Calculated properties

RaYS2 (space group R-3m) | r2SCAN | surface energy of the most stable facet and termination: 0.50 J m-2 | Φ (lowest-energy face, lowest-energy termination): 1.64 eV
orthorhombic AlPbF₇ (space group No. 74) | r2SCAN | formation enthalpy: -2.82 eV per atom
P in Si(001) at +3% strain under As at Δμ = 0 eV | r2SCAN | critical Δμ for surface clearing: -0.896 eV | average surface stress τ_avg: 2.00 N/m | distance to the nearest phase boundary: 0.83 eV | energy of the segregated relative to the unsegregated state: -0.301 eV
tetragonal tetrasodium silicate (Na₄SiO₄) (space group No. 114) | r2SCAN | formation enthalpy: -2.23 eV per atom [experimental value: Na4SiO4 (P-1): formation enthalpy -2083 kJ/mol, or -2.3985 eV/atom (298 K)]
rhombohedral Ag₄Pd₉Ba₄H₂ (space group No. 166), NM calculation | r2SCAN | formation enthalpy: -0.44 eV per atom
L12 Pd₃Ti (111) surface | r²SCAN+rVV10 | surface energy σ: 2.03 J m-2
ilmenite-type SnTiO₃ | r2SCAN | total magnetic moment per atom: 0.00 μB per atom
orthorhombic Ga₄Pt₄Nb₄H (space group No. 35), NM calculation | r2SCAN | formation enthalpy: -0.56 eV per atom
AlGaN:Si (Al content 89.5%, Si concentration 10^17.6 cm⁻³, T_growth = 1300 °C, Δμ(N) = −1.1 eV) | VASP (PBEsol, Makov-Payne) | common logarithm of the number of conduction electrons per cubic centimetre: 17.39 | log10 of the fixed negative charge density in cm⁻³: 16.7 | donor supersaturation Δμ: -0.902 eV
orthorhombic PtLa₃Ge₂ (space group No. 62) | r2SCAN | formation enthalpy: -1.05 eV per atom
hexagonal NiLa₂I (space group No. 194) | r²SCAN+rVV10 | total magnetic moment per atom: 0.00 μB per atom
hexagonal RhNiBa₃ (0001) surface (space group No. 187) | r²SCAN+rVV10 | surface energy σ: 0.36 J m-2
monoclinic GaZnLi₃S₄ (space group No. 7) | r2SCAN | formation enthalpy: -1.21 eV per atom
tetragonal V₄Lu₃PbO₁₆ (space group No. 82) | G0W0 with the Bethe-Salpeter equation (from r²SCAN) | calculated E_g^opt (G0W0+BSE): 1.53 eV | calculated exciton binding energy included in the optical gap: 0.52 eV
orthorhombic AlMgBO₄ (space group No. 62) | HSE06 | calculated E_g (direct): 8.41 eV
Y2Os2Al (space group C2/c) | r2SCAN | mass density: 9.38 g/cm³ | energy relative to competing phases: 52 meV per atom | atomization energy per atom: 6.03 eV per atom | electronic density of states at the Fermi level N(E_F): 0.69 per eV per atom
rhombohedral Ru₅Ti₃Ge₂ (space group No. 166) | r2SCAN | formation enthalpy: -0.78 eV per atom
NbC/HfO₂/SiO₂ (t_HfO₂ = 2.5 nm, t_SiO₂ = 0.7 nm, O plane with 3 N, contact plane with 4 Ga) | VASP (PBE) | V_th: 0.556 V | log10(J_G): -8.68 A/cm² | effective workfunction: 4.77 eV
CaThCu2Si2 (space group P-3m1), (0001) surface | r2SCAN | work function: 1.79 eV
NiAsP (space group P213) | r2SCAN | mass density: 6.24 g/cm³ | energy relative to competing phases: 32 meV per atom | atomization energy per atom: 3.96 eV per atom | electronic density of states at the Fermi level N(E_F): 0.14 per eV per atom
orthorhombic Ni₂ZrY (space group No. 59) | r2SCAN | formation enthalpy: -0.39 eV per atom
tetragonal PtRb₂Br₄ (space group No. 123) | the study of doping limits (r²SCAN+rVV10, against HSE06's band edges) | p-type Fermi-level pinning energy above the valence-band maximum: 0.55 eV | n-type doping limit below the conduction band minimum: 0.96 eV | lower of the two doping limits, each measured into the gap from its band edge: 0.55 eV
orthorhombic PdHoGe (space group No. 44) | r2SCAN | formation enthalpy: -1.06 eV per atom
Zn on P-passivated 2-atomic-layer AlP on GaP(110) | PBEsol | decimal logarithm of the density of states at the middle of the band gap: 13.21 per eV and cm² | separation work: 1.32 J m-2
tetragonal TaLiN₂ (space group No. 141) | HSE06 | calculated band gap E_g: 0.86 eV
LaB2C2 (space group P4/mbm), (001) surface | r²SCAN+rVV10 | surface energy σ: 1.73 J m-2
3-fold coordinated V_O with a neighboring Sc atom in ZrO₂ for Δμ(O) = −3.5 eV | VASP (HSE06 single points, Freysoldt) (remark: Fermi level 2 eV below the conduction edge) | formation energy (E_form): 1.51 eV
orthorhombic Re₂LuBC (space group No. 63) | LDA | mass density: 15.02 g/cm³ | electronic density of states at the Fermi level N(E_F): 0.32 per eV per atom
hexagonal PdLi₂ (112̄1) surface (space group No. 191) | r2SCAN | work function: 3.15 eV
hexagonal RhAgO₂ (space group No. 194) | r²SCAN+rVV10 | mass density: 8.00 g/cm³ | energy relative to competing phases: 10 meV per atom | atomization energy per atom: 4.41 eV per atom
SrAl2GeO6 (space group P-1) | PBEsol | mean atomic volume: 11.5 Å³/atom
Tl3BO3 (space group P63/m) | r²SCAN+rVV10 | mean atomic volume: 19.3 Å³/atom [experimental value: volume 20.09 Å³/atom (diffraction)]